Within revTPSS, MgNi3C (Pm-3m) is found to have a formation enthalpy of -0.10 eV per atom.
In the lab, Rh2S3 (Pbcn) shows a formation enthalpy of -260 kJ/mol, or -0.54 eV/atom (298 K, thermochemical tables). Within optB88-vdW, Rh2S3 (Pbcn) is found to have a formation enthalpy of -0.56 eV per atom.
In experiments on HfSi (Pnma), the formation enthalpy is -142 kJ/mol (298 K). FeB-type hafnium monosilicide (Pnma, No. 62) was studied in RPBE, where its formation enthalpy equals -0.78 eV per atom.
Within revTPSS, GeP4Rb4S12 (C2/c, No. 15) is found to have a formation enthalpy of -0.72 eV per atom.
Within HSE, tetragonal bismuth(III) oxyiodide is found to have a formation enthalpy of -0.93 eV per atom.
Within r²SCAN+rVV10, corrected for spin-orbit coupling, NdTe2 (P4/nmm) is found to have a formation enthalpy of -1.48 eV per atom.
Experiment gives EuO (Fm-3m) a formation enthalpy of -141.3 kcal/mol (oxygen bomb calorimetry). Within r²SCAN+D4, rock-salt europous oxide is found to have a formation enthalpy of -3.09 eV per atom.
Within r²SCANh, IrSn2 (Fm-3m, No. 225) is found to have a formation enthalpy of -0.34 eV per atom.
α-lithium zinc orthophosphate was studied in RPBE, where its formation enthalpy equals -2.02 eV per atom.
NdAlGe (I41md) was studied in r²SCAN+D3, where its formation enthalpy equals -0.79 eV per atom.
Within r²SCANh, Hf5Sn3 (P63/mcm, No. 193) is found to have a formation enthalpy of -0.46 eV per atom.
Within optB86b-vdW, orthorhombic zinc monoarsenide is found to have a formation enthalpy of -0.13 eV per atom.
Within vdW-DF-cx, AlB2-type terbium diboride is found to have a formation enthalpy of -0.63 eV per atom.
CdCsDySe3 (Cmcm, No. 63) was studied in BLYP, where its formation enthalpy equals -1.41 eV per atom.
Hf3Si2 (P4/mbm, No. 127) was studied in r²SCAN-L, where its formation enthalpy equals -0.74 eV per atom.
Within BEEF-vdW, full-Heusler AlMn2V is found to have a formation enthalpy of -0.33 eV per atom.